Relaxed structures from a DFT study of Sr on C's site in SiC (F-43m)

They can include metastable forms and reference structures, such as a clean host or a free molecule. Learned potentials proposed many of the starting structures, and made any amorphous part.

A periodic cell (C35Si36Sr, charge +4), relaxed in DD-RSH-CAM with forces of up to 0.12 eV/Å left:
72
Lattice="0 -4.3567 8.7134 8.7134 0 4.3567 -4.3567 8.7134 0" pbc="T T T"
C -1.108 3.297 1.062
Sr 1.2 1.048 1.175
Si -2.242 4.41 2.188
Si 0.059 6.482 2.18
Si -0.448 2.654 2.616
Si 2.687 -0.507 2.692
C 1.07 -1.099 3.295
C -1.087 1.096 3.286
C 3.293 1.111 3.283
C 1.119 3.279 3.275
C -1.086 5.438 3.275
C 3.268 5.431 3.263
C 1.108 7.623 3.272
Si 2.153 6.485 4.346
Si 0.009 0.017 4.39
Si 4.423 0.009 4.413
Si 2.19 2.193 4.381
Si 6.51 2.192 4.36
Si 4.352 4.345 4.353
Si -0.005 4.39 4.418
Si -2.178 6.489 4.423
C 1.08 1.126 5.439
C 3.273 3.273 5.448
C 5.424 5.463 5.436
C 3.276 -1.084 5.463
C 5.466 1.116 5.472
C -1.092 3.279 5.476
C -3.28 5.431 5.469
C 1.112 5.437 5.464
C 3.266 7.63 5.476
Si 0 -2.169 6.513
Si 6.533 0.029 6.543
Si 2.187 0.076 6.49
Si 4.358 2.203 6.541
Si -2.19 4.365 6.536
Si 4.359 6.522 6.546
Si 0.068 6.558 6.511
Si -0.003 2.196 6.56
Si 2.201 4.346 6.557
C 1.064 -1.061 7.6
C 5.477 -1.072 7.625
C -1.089 1.098 7.632
C 3.277 1.103 7.625
C -3.258 3.263 7.631
C 1.093 3.273 7.63
C 5.438 3.278 7.634
C -1.077 5.432 7.622
C 3.274 5.454 7.628
Si 2.621 -1.713 8.24
Si 6.56 -2.162 8.708
Si 0.002 0.034 8.711
Si 4.415 0.052 8.696
Si -2.18 2.159 8.723
Si 2.182 2.189 8.702
Si 0.028 4.36 8.712
Si 4.345 4.363 8.714
Si 6.493 2.215 8.773
C 5.445 -3.248 9.78
C 3.288 -1.086 9.806
C 7.631 -1.077 9.805
C 1.113 1.076 9.789
C 5.463 1.084 9.824
C -1.07 3.256 9.787
C 3.267 3.266 9.799
Si 2.136 4.356 10.832
Si 4.394 -2.176 10.888
Si 2.185 0.013 10.878
Si 6.554 -0.008 10.913
Si 4.338 2.135 10.852
C 7.604 -3.235 11.968
C 5.448 -1.087 11.981
Si 3.914 3.945 12.643

A periodic cell (C35Si36Sr, charge +3, net moment 1 μB), relaxed in DD-RSH-CAM:
72
Lattice="0 -4.3567 8.7134 8.7134 0 4.3567 -4.3567 8.7134 0" pbc="T T T"
C -1.114 3.306 1.063
Sr 1.137 1.032 1.172
Si -2.239 4.411 2.186
Si 0.059 6.489 2.184
Si -0.462 2.67 2.635
Si 2.692 -0.509 2.693
C 1.066 -1.093 3.3
C -1.09 1.092 3.292
C 3.29 1.114 3.283
C 1.126 3.274 3.273
C -1.088 5.443 3.274
C 3.269 5.419 3.264
C 1.1 7.624 3.272
Si 2.17 6.501 4.344
Si 0.006 0.018 4.39
Si 4.418 0.002 4.407
Si 2.19 2.192 4.377
Si 6.519 2.194 4.357
Si 4.353 4.347 4.351
Si -0.006 4.386 4.413
Si -2.178 6.498 4.419
C 1.082 1.125 5.441
C 3.274 3.272 5.448
C 5.425 5.47 5.437
C 3.275 -1.085 5.468
C 5.468 1.113 5.468
C -1.089 3.279 5.476
C -3.276 5.432 5.468
C 1.109 5.439 5.456
C 3.256 7.619 5.486
Si -0.001 -2.168 6.516
Si 6.539 0.024 6.543
Si 2.188 0.07 6.494
Si 4.361 2.202 6.539
Si -2.185 4.36 6.537
Si 4.354 6.529 6.546
Si 0.07 6.555 6.509
Si -0.003 2.198 6.559
Si 2.197 4.35 6.551
C 1.067 -1.061 7.601
C 5.476 -1.072 7.626
C -1.085 1.095 7.631
C 3.279 1.103 7.623
C -3.233 3.26 7.623
C 1.094 3.274 7.628
C 5.437 3.278 7.632
C -1.071 5.431 7.619
C 3.273 5.455 7.628
Si 2.617 -1.725 8.25
Si 6.557 -2.164 8.712
Si 0.004 0.033 8.714
Si 4.418 0.054 8.698
Si -2.175 2.165 8.719
Si 2.187 2.192 8.702
Si 0.031 4.361 8.716
Si 4.345 4.362 8.712
Si 6.496 2.213 8.77
C 5.448 -3.254 9.785
C 3.291 -1.085 9.805
C 7.631 -1.076 9.806
C 1.116 1.076 9.793
C 5.458 1.089 9.827
C -1.061 3.252 9.785
C 3.269 3.268 9.786
Si 4.394 -2.18 10.887
Si 2.19 0.009 10.881
Si 6.551 -0.004 10.91
Si 4.335 2.157 10.873
Si 2.157 4.352 10.851
C 7.605 -3.218 11.962
C 5.448 -1.086 11.981
Si 3.889 3.911 12.604

A periodic cell (C35Si36Sr, charge +2), relaxed in DD-RSH-CAM:
72
Lattice="0 -4.3567 8.7134 8.7134 0 4.3567 -4.3567 8.7134 0" pbc="T T T"
C -1.186 3.325 1.049
Si -0.288 2.198 2.179
Si -2.242 4.378 2.18
Si 0.06 6.453 2.196
Si 2.681 -0.587 2.812
C 1.064 3.181 3.159
C 1.025 -1.142 3.327
C -1.179 1.074 3.323
C 3.326 1.087 3.3
C -1.112 5.407 3.272
C 3.24 5.428 3.254
C 1.107 7.604 3.273
Si 8.417 -0.01 4.345
Si 2.162 2.178 4.327
Si 6.474 2.211 4.339
Si -0.029 4.295 4.327
Si 2.154 6.488 4.343
Si -0.041 0.009 4.37
Si 4.428 -0.006 4.407
Si 4.323 4.366 4.35
Si -2.214 6.442 4.433
C 3.244 -1.096 5.444
C 1.048 1.132 5.402
C 3.245 3.262 5.417
C 1.088 5.388 5.393
C 5.453 1.106 5.476
C -1.121 3.271 5.462
C -3.316 5.41 5.49
C 5.397 5.464 5.453
C 3.173 7.58 5.485
Si -0.046 -2.171 6.524
Si 2.145 0.09 6.457
Si -0.034 2.193 6.538
Si 4.339 2.204 6.526
Si 2.172 4.337 6.524
Si 0.061 6.514 6.476
Si 4.314 6.524 6.544
Si 6.497 -0.008 6.567
Si -2.209 4.355 6.558
C 5.437 -1.095 7.628
C 1.023 -1.031 7.559
C -1.123 1.12 7.633
C 3.255 1.113 7.606
C 1.083 3.25 7.612
C 5.414 3.277 7.628
C -1.046 5.434 7.584
C 3.238 5.434 7.626
C -3.317 3.35 7.73
Si 2.674 -1.6 8.078
Si 6.527 -2.173 8.706
Si -0.037 0.021 8.706
Si 4.41 0.08 8.707
Si 2.173 2.18 8.707
Si 6.488 2.21 8.745
Si 0.051 4.332 8.704
Si 4.318 4.345 8.716
Si -2.213 2.186 8.756
Sr 1.984 -3.277 9.806
C 5.433 -3.27 9.787
C 3.314 -1.059 9.75
C 7.587 -1.076 9.807
C 1.099 1.055 9.778
C 5.427 1.143 9.848
C -1.041 3.219 9.848
C 3.242 3.265 9.812
Si 2.172 -0.021 10.849
Si 4.412 -2.158 10.881
Si 6.515 0.027 10.902
Si 4.319 2.206 10.927
Si 2.143 4.348 10.87
C 7.526 -3.226 11.94
C 5.414 -1.057 11.975

A periodic cell (C35Si36Sr, charge +1, net moment 1 μB), relaxed in DD-RSH-CAM with forces of up to 0.28 eV/Å left:
72
Lattice="0 -4.3567 8.7134 8.7134 0 4.3567 -4.3567 8.7134 0" pbc="T T T"
C -1.185 3.33 1.059
Si -0.234 2.229 2.212
Si -2.237 4.375 2.181
Si 0.055 6.452 2.195
Si 2.672 -0.576 2.803
C 1.064 3.246 3.224
C 1.022 -1.143 3.33
C -1.176 1.079 3.324
C 3.315 1.094 3.304
C -1.114 5.413 3.278
C 3.243 5.429 3.252
C 1.102 7.603 3.271
Si 8.47 -0.03 4.312
Si 2.157 2.198 4.335
Si 6.494 2.204 4.343
Si -0.024 4.316 4.35
Si 2.16 6.493 4.348
Si -0.043 0.013 4.364
Si 4.425 -0.004 4.407
Si 4.326 4.365 4.351
Si -2.216 6.444 4.435
C 3.24 -1.092 5.445
C 1.048 1.134 5.402
C 3.249 3.267 5.428
C 1.079 5.409 5.411
C 5.456 1.106 5.474
C -1.119 3.271 5.459
C -3.316 5.407 5.49
C 5.398 5.463 5.455
C 3.179 7.571 5.471
Si -0.052 -2.178 6.527
Si 2.143 0.089 6.457
Si -0.036 2.193 6.536
Si 4.345 2.204 6.527
Si 2.167 4.346 6.528
Si 0.058 6.522 6.482
Si 4.312 6.528 6.537
Si 6.519 -0.004 6.555
Si -2.213 4.34 6.556
C 5.443 -1.091 7.622
C 1.019 -1.032 7.557
C -1.118 1.111 7.631
C 3.253 1.114 7.604
C 1.076 3.254 7.615
C 5.416 3.278 7.632
C -1.056 5.432 7.58
C 3.239 5.435 7.628
C -3.308 3.287 7.672
Si 2.662 -1.61 8.089
Si 6.523 -2.173 8.706
Si -0.04 0.013 8.71
Si 4.41 0.075 8.699
Si -2.216 2.178 8.741
Si 2.169 2.179 8.706
Si 6.494 2.202 8.739
Si 0.031 4.336 8.707
Si 4.317 4.343 8.718
Sr 1.948 -3.274 9.81
C 5.424 -3.273 9.783
C 3.308 -1.057 9.755
C 7.588 -1.078 9.805
C 1.097 1.054 9.779
C 5.428 1.13 9.834
C -1.049 3.215 9.843
C 3.241 3.258 9.807
Si 4.398 -2.165 10.878
Si 2.169 -0.016 10.865
Si 6.513 0.021 10.899
Si 4.329 2.193 10.917
Si 2.142 4.346 10.868
C 7.521 -3.238 11.924
C 5.416 -1.067 11.975

A periodic cell (C35Si36Sr), relaxed in DD-RSH-CAM with forces of up to 0.16 eV/Å left:
72
Lattice="0 -4.3567 8.7134 8.7134 0 4.3567 -4.3567 8.7134 0" pbc="T T T"
C -1.162 3.336 1.1
Si 2.157 4.335 2.19
Si -2.212 4.373 2.196
Si 0.029 6.476 2.204
Si -0.094 2.275 2.26
Si 2.7 -0.486 2.762
C 1.057 -1.102 3.316
C -1.144 1.116 3.338
C 3.289 1.158 3.297
C 1.068 3.33 3.325
C -1.109 5.429 3.291
C 3.244 5.404 3.272
C 1.069 7.628 3.268
Si -0.021 0.035 4.369
Si 4.396 0.014 4.398
Si 2.154 2.227 4.36
Si 6.528 2.216 4.375
Si -0.012 4.37 4.395
Si 4.337 4.356 4.359
Si -2.186 6.499 4.415
Si 2.163 6.513 4.351
C 3.255 -1.073 5.446
C 1.079 1.126 5.436
C 5.46 1.112 5.472
C -1.103 3.274 5.462
C 3.26 3.284 5.457
C -3.292 5.432 5.473
C 1.078 5.468 5.464
C 5.414 5.465 5.46
C 3.24 7.616 5.511
Si -0.024 -2.157 6.527
Si 4.386 -2.135 6.536
Si 2.178 0.05 6.511
Si -0.016 2.195 6.539
Si 4.354 2.211 6.544
Si -2.193 4.339 6.518
Si 2.171 4.373 6.541
Si 6.552 0.036 6.569
Si 4.343 6.54 6.552
C 5.475 -1.064 7.633
C 1.029 -1.044 7.589
C -1.097 1.097 7.625
C 3.263 1.127 7.62
C -3.269 3.238 7.609
C 1.076 3.27 7.619
C 5.43 3.283 7.639
C -1.076 5.423 7.605
C 3.258 5.457 7.636
Si 2.641 -1.648 8.207
Si 6.538 -2.157 8.714
Si -0.032 0.002 8.73
Si 4.388 0.052 8.701
Si -2.189 2.141 8.722
Si 2.164 2.187 8.701
Si 6.505 2.202 8.744
Si 0.027 4.352 8.716
Si 4.334 4.355 8.71
Sr 1.479 -3.688 9.442
C 5.43 -3.257 9.792
C 3.287 -1.063 9.82
C 7.612 -1.07 9.808
C 1.096 1.068 9.799
C 5.426 1.115 9.825
C -1.057 3.223 9.818
C 3.238 3.273 9.763
Si 4.372 -2.159 10.889
Si 6.52 0.015 10.899
Si 4.29 2.165 10.881
Si 2.155 4.341 10.871
C 7.584 -3.206 11.962
C 5.438 -1.074 11.986
Si 3.794 3.87 12.578

A periodic cell (C35Si36Sr, charge -2), relaxed in DD-RSH-CAM with forces of up to 0.15 eV/Å left:
72
Lattice="0 -4.3567 8.7134 8.7134 0 4.3567 -4.3567 8.7134 0" pbc="T T T"
C -1.162 3.334 1.103
Si 2.153 4.336 2.202
Si -2.207 4.374 2.204
Si -0.017 6.52 2.231
Si -0.082 2.268 2.254
Si 2.661 -0.495 2.718
C 1.014 -1.106 3.311
C -1.143 1.131 3.341
C 3.287 1.147 3.303
C 1.068 3.324 3.33
C -1.1 5.399 3.295
C 3.244 5.401 3.278
C 1.076 7.622 3.28
Si 2.169 6.529 4.345
Si -0.03 0.033 4.366
Si 4.373 -0.008 4.383
Si 2.158 2.213 4.357
Si 6.531 2.208 4.381
Si -0.011 4.367 4.399
Si 4.337 4.361 4.361
Si -2.15 6.543 4.366
C 1.086 1.114 5.438
C 3.271 -1.072 5.457
C 5.461 1.107 5.478
C -1.104 3.268 5.464
C 3.262 3.283 5.455
C -3.277 5.448 5.469
C 1.079 5.468 5.467
C 5.414 5.473 5.464
C 3.239 7.623 5.502
Si -0.013 -2.159 6.534
Si 2.203 0.032 6.533
Si -0.014 2.184 6.536
Si 4.355 2.212 6.546
Si -2.187 4.35 6.512
Si 2.166 4.372 6.536
Si 4.38 -2.119 6.55
Si 6.56 0.038 6.572
Si 4.324 6.548 6.556
C 5.496 -1.066 7.636
C 1.032 -1.05 7.605
C -1.094 1.085 7.624
C 3.261 1.15 7.621
C -3.245 3.224 7.594
C 1.073 3.267 7.613
C 5.43 3.289 7.64
C -1.065 5.429 7.593
C 3.251 5.45 7.638
Si 2.672 -1.63 8.229
Si 6.539 -2.157 8.721
Si -0.021 0.002 8.739
Si 4.355 0.018 8.687
Si -2.188 2.143 8.708
Si 2.16 2.191 8.704
Si 0.023 4.353 8.705
Si 4.34 4.366 8.714
Si 6.496 2.198 8.75
Sr 1.488 -3.674 9.4
C 5.422 -3.263 9.796
C 7.611 -1.074 9.816
C 1.09 1.08 9.812
C 5.413 1.113 9.813
C -1.068 3.23 9.775
C 3.238 3.278 9.752
C 3.286 -1.064 9.873
Si 4.363 -2.164 10.904
Si 6.51 0.014 10.892
Si 4.285 2.179 10.89
Si 2.161 4.323 10.882
C 7.581 -3.203 11.956
C 5.44 -1.077 11.994
Si 3.812 3.863 12.563

A periodic cell (C35Si36Sr, charge -1, net moment 1 μB), relaxed in DD-RSH-CAM with forces of up to 0.13 eV/Å left:
72
Lattice="0 -4.3567 8.7134 8.7134 0 4.3567 -4.3567 8.7134 0" pbc="T T T"
C -1.16 3.336 1.104
Si 2.158 4.333 2.196
Si -2.21 4.375 2.2
Si 0.014 6.491 2.21
Si -0.087 2.271 2.258
Si 2.671 -0.484 2.733
C 1.036 -1.107 3.316
C -1.143 1.125 3.339
C 3.29 1.15 3.302
C 1.067 3.329 3.327
C -1.106 5.421 3.293
C 3.244 5.401 3.275
C 1.066 7.625 3.272
Si 2.166 6.522 4.346
Si -0.025 0.036 4.368
Si 4.389 0.008 4.396
Si 2.155 2.221 4.358
Si 6.531 2.214 4.379
Si -0.011 4.371 4.397
Si 4.337 4.358 4.36
Si -2.176 6.514 4.401
C 3.262 -1.071 5.445
C 1.082 1.122 5.436
C 5.463 1.112 5.477
C -1.104 3.272 5.462
C 3.261 3.283 5.455
C -3.289 5.435 5.476
C 1.077 5.47 5.465
C 5.413 5.469 5.463
C 3.24 7.619 5.508
Si -0.021 -2.156 6.532
Si 4.381 -2.126 6.542
Si 2.19 0.041 6.519
Si -0.016 2.191 6.537
Si 4.354 2.213 6.545
Si -2.189 4.341 6.518
Si 2.167 4.373 6.537
Si 6.558 0.037 6.572
Si 4.333 6.543 6.554
C 5.486 -1.064 7.633
C 1.03 -1.047 7.595
C -1.094 1.092 7.626
C 3.264 1.138 7.619
C -3.255 3.23 7.606
C 1.075 3.268 7.616
C 5.431 3.287 7.64
C -1.071 5.423 7.599
C 3.254 5.453 7.637
Si 2.659 -1.64 8.217
Si 6.537 -2.157 8.717
Si -0.026 0 8.733
Si 4.374 0.036 8.696
Si -2.188 2.142 8.717
Si 2.165 2.188 8.699
Si 6.501 2.2 8.748
Si 0.024 4.352 8.709
Si 4.334 4.359 8.713
Sr 1.481 -3.676 9.415
C 5.425 -3.261 9.792
C 3.288 -1.067 9.847
C 7.611 -1.071 9.81
C 1.098 1.071 9.803
C 5.421 1.115 9.821
C -1.061 3.225 9.8
C 3.237 3.274 9.759
Si 4.369 -2.163 10.896
Si 6.516 0.015 10.895
Si 4.288 2.172 10.887
Si 2.156 4.332 10.877
C 7.582 -3.204 11.959
C 5.44 -1.076 11.99
Si 3.804 3.867 12.573

A periodic cell (C35Si36Sr, net moment 2 μB), relaxed in DD-RSH-CAM with forces of up to 0.25 eV/Å left:
72
Lattice="0 -4.3567 8.7134 8.7134 0 4.3567 -4.3567 8.7134 0" pbc="T T T"
C -1.161 3.34 1.099
Si 2.156 4.339 2.198
Si -2.21 4.377 2.201
Si 0.02 6.49 2.212
Si -0.093 2.281 2.259
Si 2.669 -0.485 2.726
C 1.037 -1.104 3.307
C -1.144 1.123 3.336
C 3.293 1.143 3.302
C 1.069 3.33 3.327
C -1.104 5.424 3.293
C 3.248 5.42 3.277
C 1.087 7.627 3.28
Si -0.027 0.035 4.363
Si 4.396 0.012 4.404
Si 2.158 2.221 4.355
Si 6.526 2.215 4.382
Si -0.019 4.364 4.393
Si 4.341 4.357 4.363
Si -2.177 6.511 4.4
Si 2.145 6.499 4.362
C 1.075 1.126 5.429
C 3.262 -1.072 5.458
C 5.463 1.114 5.481
C -1.107 3.274 5.468
C 3.261 3.28 5.455
C -3.29 5.437 5.473
C 1.075 5.455 5.47
C 5.413 5.468 5.462
C 3.234 7.617 5.494
Si -0.017 -2.161 6.527
Si 4.392 -2.138 6.531
Si 2.177 0.061 6.503
Si -0.018 2.191 6.54
Si 4.354 2.212 6.547
Si -2.194 4.349 6.518
Si 2.173 4.364 6.544
Si 6.552 0.042 6.571
Si 4.336 6.538 6.551
C 5.475 -1.069 7.631
C 1.038 -1.045 7.594
C -1.095 1.093 7.626
C 3.262 1.126 7.623
C -3.273 3.231 7.605
C 1.077 3.267 7.62
C 5.428 3.287 7.643
C -1.075 5.436 7.6
C 3.254 5.453 7.635
Si 2.645 -1.645 8.235
Si 6.54 -2.155 8.712
Si -0.025 0.004 8.735
Si 4.386 0.042 8.701
Si -2.19 2.14 8.718
Si 2.164 2.185 8.707
Si 6.508 2.204 8.742
Si 0.02 4.352 8.703
Si 4.335 4.361 8.713
Sr 1.493 -3.69 9.424
C 5.42 -3.252 9.783
C 3.29 -1.063 9.845
C 7.613 -1.075 9.81
C 1.099 1.072 9.805
C 5.435 1.108 9.818
C -1.059 3.229 9.796
C 3.242 3.273 9.78
Si 4.368 -2.161 10.899
Si 6.524 0.009 10.9
Si 4.31 2.147 10.867
Si 2.131 4.353 10.853
C 7.576 -3.215 11.956
C 5.439 -1.077 11.989
Si 3.814 3.887 12.59

A periodic cell (C35Si36Sr, charge +1, net moment 3 μB), relaxed in DD-RSH-CAM with forces of up to 0.15 eV/Å left:
72
Lattice="0 -4.3567 8.7134 8.7134 0 4.3567 -4.3567 8.7134 0" pbc="T T T"
C -1.142 3.321 1.081
Si -2.218 4.383 2.196
Si 2.171 4.355 2.183
Si 0.018 6.497 2.201
Si -0.208 2.397 2.378
Si 2.671 -0.494 2.723
C 1.037 -1.108 3.304
C -1.128 1.104 3.319
C 3.293 1.137 3.299
C 1.092 3.314 3.309
C -1.101 5.418 3.283
C 3.256 5.419 3.272
C 1.087 7.623 3.274
Si -0.013 0.02 4.375
Si 4.397 0.003 4.402
Si 2.172 2.205 4.365
Si 6.516 2.198 4.367
Si -0.017 4.371 4.396
Si 4.343 4.351 4.358
Si -2.175 6.505 4.4
Si 2.146 6.496 4.352
C 1.076 1.124 5.431
C 3.264 -1.079 5.458
C 5.463 1.109 5.477
C -1.104 3.273 5.464
C 3.264 3.276 5.453
C -3.287 5.433 5.471
C 1.08 5.444 5.464
C 5.418 5.463 5.454
C 3.238 7.611 5.49
Si -0.013 -2.164 6.522
Si 4.391 -2.148 6.528
Si 2.182 0.06 6.502
Si -0.015 2.192 6.544
Si 4.354 2.207 6.545
Si -2.194 4.351 6.522
Si 2.176 4.357 6.545
Si 6.54 0.024 6.557
Si 4.337 6.529 6.551
C 1.041 -1.05 7.595
C 5.474 -1.073 7.629
C -1.095 1.095 7.628
C 3.265 1.124 7.621
C -3.264 3.244 7.617
C 1.076 3.269 7.623
C 5.435 3.282 7.636
C -1.086 5.432 7.61
C 3.256 5.447 7.632
Si 2.652 -1.646 8.227
Si 6.543 -2.161 8.71
Si -0.011 0.019 8.721
Si 4.388 0.042 8.697
Si -2.19 2.148 8.718
Si 2.169 2.188 8.702
Si 6.502 2.205 8.748
Si 0.016 4.356 8.705
Si 4.338 4.359 8.711
Sr 1.406 -3.585 9.522
C 5.423 -3.252 9.78
C 3.29 -1.067 9.842
C 7.616 -1.077 9.807
C 1.1 1.077 9.8
C 5.445 1.101 9.816
C -1.076 3.246 9.788
C 3.249 3.271 9.781
Si 2.131 4.349 10.847
Si 4.372 -2.166 10.896
Si 6.532 0.004 10.901
Si 4.32 2.151 10.867
C 7.58 -3.22 11.954
C 5.443 -1.081 11.986
Si 3.818 3.881 12.584

A periodic cell (C35Si36Sr, charge +2), relaxed in HSE06 with forces of up to 0.13 eV/Å left:
72
Lattice="0 -4.3567 8.7134 8.7134 0 4.3567 -4.3567 8.7134 0" pbc="T T T"
C -1.152 3.327 1.024
Sr 1.099 1.082 1.981
Si -2.27 4.43 2.148
Si 0.093 6.458 2.148
Si 2.771 -0.64 2.691
Si -0.582 2.821 2.68
C -1.087 5.443 3.244
C 3.266 5.43 3.233
C 1.134 7.613 3.249
C 1.087 -1.12 3.324
C 3.319 1.04 3.315
C -1.128 1.145 3.31
C 1.102 3.303 3.311
Si 6.513 2.189 4.319
Si 4.348 4.355 4.324
Si 2.231 6.555 4.33
Si -0.018 0.018 4.405
Si 4.442 -0.023 4.417
Si 2.205 2.185 4.406
Si 0.023 4.412 4.415
Si -2.171 6.49 4.425
C 1.091 1.104 5.432
C -1.082 3.265 5.441
C 3.285 3.277 5.438
C 1.148 5.487 5.433
C 5.407 5.492 5.407
C 3.352 7.735 5.407
C 3.289 -1.1 5.465
C 5.477 1.116 5.456
C -3.281 5.422 5.454
Si -0.032 -2.155 6.473
Si 2.189 0.02 6.498
Si 6.555 0.044 6.527
Si -0.005 2.185 6.53
Si 4.356 2.185 6.531
Si -2.16 4.338 6.5
Si 2.194 4.365 6.525
Si 0.056 6.548 6.512
Si 4.358 6.568 6.517
C 1.05 -1.049 7.524
C -3.245 3.222 7.534
C -1.035 5.419 7.534
C 5.465 -1.07 7.596
C -1.105 1.082 7.589
C 3.267 1.08 7.6
C 1.099 3.264 7.596
C 5.411 3.284 7.613
C 3.27 5.471 7.597
Si 2.186 -2.167 8.423
Si 6.527 -2.168 8.675
Si -0.009 0.006 8.665
Si 4.322 -0.043 8.675
Si -2.183 2.17 8.674
Si 2.183 2.171 8.675
Si 0.011 4.351 8.67
Si 4.336 4.371 8.696
Si 6.452 2.192 8.769
C -1.036 3.21 9.742
C 5.435 -3.275 9.751
C 3.186 -1.197 9.767
C 7.592 -1.077 9.766
C 1.118 1.042 9.754
C 5.385 1.045 9.795
C 3.254 3.261 9.767
Si 4.33 2.153 10.846
Si 2.155 4.352 10.829
Si 4.354 -2.226 10.858
Si 2.173 -0.023 10.862
Si 6.507 -0.012 10.877
C 7.563 -3.226 11.881
C 5.411 -1.103 11.948
Si 4.335 4.357 12.771

A periodic cell (C35Si36Sr, charge +2), relaxed in DD-RSH-CAM:
72
Lattice="0 -4.3567 8.7134 8.7134 0 4.3567 -4.3567 8.7134 0" pbc="T T T"
C -1.148 3.325 1.021
Sr 1.097 1.08 1.974
Si -2.267 4.432 2.145
Si 0.094 6.46 2.143
Si 2.767 -0.637 2.687
Si -0.575 2.818 2.676
C -1.083 5.442 3.242
C 3.264 5.432 3.237
C 1.086 -1.12 3.325
C 3.316 1.041 3.312
C -1.121 1.144 3.311
C 1.106 3.307 3.307
C 1.13 7.615 3.25
Si 6.513 2.187 4.323
Si 4.347 4.354 4.323
Si 2.229 6.558 4.33
Si -0.019 0.016 4.409
Si 4.44 -0.018 4.418
Si 2.206 2.188 4.406
Si 0.028 4.414 4.416
Si -2.172 6.487 4.425
C 1.092 1.105 5.429
C -1.08 3.266 5.438
C 3.286 3.277 5.44
C 1.149 5.491 5.435
C 5.407 5.49 5.405
C 3.348 7.733 5.416
C 3.286 -1.099 5.462
C 5.476 1.116 5.46
C -3.283 5.418 5.452
Si -0.031 -2.159 6.474
Si 2.187 0.021 6.498
Si 6.554 0.048 6.534
Si -0.004 2.185 6.528
Si 4.357 2.186 6.534
Si -2.164 4.333 6.499
Si 2.195 4.367 6.526
Si 0.049 6.55 6.513
Si 4.361 6.565 6.518
C 1.047 -1.049 7.523
C -3.248 3.219 7.536
C -1.037 5.414 7.53
C 5.464 -1.073 7.596
C -1.103 1.083 7.588
C 3.266 1.079 7.599
C 1.099 3.264 7.595
C 5.414 3.285 7.612
C 3.268 5.474 7.598
Si 2.187 -2.168 8.418
Si 6.525 -2.169 8.68
Si -0.007 0.01 8.665
Si 4.324 -0.041 8.674
Si -2.182 2.168 8.673
Si 2.187 2.174 8.674
Si 0.012 4.352 8.669
Si 4.333 4.368 8.693
Si 6.454 2.193 8.767
C -1.038 3.212 9.739
C 5.429 -3.274 9.755
C 3.187 -1.197 9.761
C 7.591 -1.08 9.77
C 1.123 1.042 9.753
C 5.388 1.047 9.796
C 3.254 3.262 9.772
Si 4.33 2.147 10.844
Si 2.154 4.354 10.83
Si 4.351 -2.22 10.861
Si 2.181 -0.023 10.859
Si 6.508 -0.011 10.878
C 7.562 -3.229 11.885
C 5.415 -1.105 11.951
Si 4.326 4.348 12.775
